Simulation summary

compound; space group; case; method; calculated smallest valence-to-conduction band gap at the same k-point [eV]; expt.
ordered WSe₁.₅S₀.₅; #8; atomically thin sheet, 1L; r2SCAN+D3(BJ); 1.800; -
Bi₂Ca₄O(100); #139; 9.4 Å thick; DFT-LDA; 0.465; -
ordered W₀.₅Mo₀.₅Se₂; #51; atomically thin sheet, 2 monolayers; rev-vdW-DF2; 1.303; bulk W0.5Mo0.5Se2 (alloy, P63/mmc): smallest direct gap 1.6 eV (80 K, reflectance)
w-BN; P63mc; -; TPSS; 8.540; BN (hexagonal (layered), P63/mmc): smallest direct gap 6.42 eV (film, 300 K, photocurrent excitation spectroscopy)
Pb₃S₂Se; #71; -; HSEsol; 0.620; -
polar orthorhombic O₂Zr; -; -; HSE06@PBE; 6.070; O2Zr (monoclinic, P21/c): smallest direct gap 5.3 eV (electron energy loss spectroscopy)
2H-CSi; -; -; PBE0@PBE; 5.731; CSi (cubic, F-43m): smallest direct gap 6.0 eV (300 K)
HfO₄Sn(010); #65; 13.6 Å thick; DFT (PBE); 1.959; -